1. cesium titanium(IV) chloride (space group Fm3̄m, #225): hybrid DFT (HSE06) calculated band gap 3.61 eV; vs lab value: Cs2TiCl6 (Fm-3m): optical gap 2.54 eV (film, optical absorption onset)
2. KSiBO₄ (space group P6₃, #173): hybrid DFT (HSE06) calculated band gap 7.28 eV
3. SnPtTe (space group P2₁3, #198), start: HSE06: GW (G0W0@HSE06) calculated band gap 0.42 eV
4. LaKO₂ (space group R3̄m, #166): hybrid DFT (HSE06) calculated band gap 5.23 eV
5. Li₂Cs₃F₅ (space group Amm2, #38): r2SCAN0 calculated band gap 8.27 eV
6. ThMgN₂ (space group R3̄m, #166): HSE06+D3 calculated band gap 2.24 eV
7. iron(III) oxyhydroxide (space group Pnnm, #58): DFT (PBE) calculated band gap 0.00 eV
8. HgLu₂F₈ (space group Cm, #8), start: r²SCAN: GW (G0W0@r2SCAN) calculated band gap 6.68 eV